Calculated properties

Compound & Symmetry & System & Functional & Remark & Result & measured \\
\hline
AsCu₃S₄ & No. 215 & (001) in-plane biaxial strain of -1.6% & BEEF-vdW & - & electronic density of states near the Fermi level (within about 0.2 eV) 0.393 states/eV per atom; strain energy per atom 2.415 meV/atom; average in-plane stress (tensile positive) -1.225 GPa & - \\
Ag₃NbS₃Te & No. 160 & - & PET-MAD-S 1.6 (machine-learned potential) & - & V/N 29.1 A^3/atom & - \\
Al₅Co₃ & No. 65 & - & r2SCAN & - & electronic density of states near the Fermi level (within about 0.4 eV) 0.457 states/eV per atom & - \\
FeMgPd₆ & No. 65 & - & r2SCAN & - & mass per unit volume 10.07 g/cm3; ⟨d_NN⟩ 2.731 Å; lattice parameter a 5.553 Å; b lattice parameter 15.39 Å; lattice parameter c 5.548 Å & - \\
N₈Ti₃Y₅ & No. 166 & uniaxial strain ε = -1.6% along [11̄00] & PBEsol & - & V/N 12.0 A^3/atom & - \\
Hf₅Ru₃ & No. 123 & - & r²SCAN-L & - & formation energy per atom -0.59 eV per atom & - \\
CuNbPtW & No. 25 & under an applied pressure of 8 GPa & MACE-MPA-0 (machine-learned potential) & - & V/N 14.7 A^3/atom & - \\
SrPdO3 & P63/mmc & - & WC & doubtful: it includes the strain energy of another functional's geometry & formation energy per atom -1.57 eV per atom & - \\
F₂Kr & No. 136 & under an applied pressure of 4 GPa & HSE06+BSE & - & lowest direct exciton binding energy 3.639 eV & - \\
CaYAg2Ga4 & Amm2 & - & r2SCAN & - & formation energy per atom -0.47 eV per atom & - \\
LuTe & No. 187 & - & OFR2 & - & V/N 26.8 A^3/atom & LuTe (Fm-3m): volume = 26.48 Å³/atom (diffraction) \\
Ga₃MgSr₂ & No. 8 & - & HSE06 & - & electronic density of states near the Fermi level (within about 0.2 eV) 0.333 states/eV per atom & - \\